Computed values

Q: What does phonons alone in r2SCAN, at 300 K give for rhombohedral Hf₅N₄ (#166)?
A: The mean free path of electrons at 300 K in r2SCAN is 2.4 nm.

Q: What does r2SCAN+U give for monoclinic Pt₄V₂O₉ (#15)?
A: The bulk modulus is 105 GPa.

Task: estimate the r2SCAN+rVV10 result for tetragonal AgMg₂GaTe₄ (#121).
Answer: lowest optical vibration at Γ 38 cm⁻¹ and highest vibration at Γ, with the longitudinal shift 287 cm⁻¹

Task: estimate the HSE result for geikielite (MgTiO₃).
Answer: lattice thermal conductivity in its best direction at 300 K by the Boltzmann equation in HSE06 11.47 W/(m K)

Task: estimate the HSE result for CdAl4Sb4S (R3m) (temperature: 300).
Answer: lattice thermal conductivity along c at 300 K by the Boltzmann equation in HSE06 7.97 W/(m K)

Task: estimate the r²SCAN result for alpha-quartz GeO₂.
Answer: lowest optical vibration at Γ 121 cm⁻¹ and highest vibration at Γ, without the longitudinal shift 945 cm⁻¹
Measurements on it find a highest zone-centre phonon of 960 cm⁻¹ (Raman).

Q: What does r²SCAN give for the (302̄) facet of monoclinic Sc₂Ti₃Si₄ (#14)?
A: The surface energy is 1.96 J/m².

Q: What does r²SCAN give for rhombohedral Ta₂BC (#166)?
A: The bulk modulus is 301 GPa.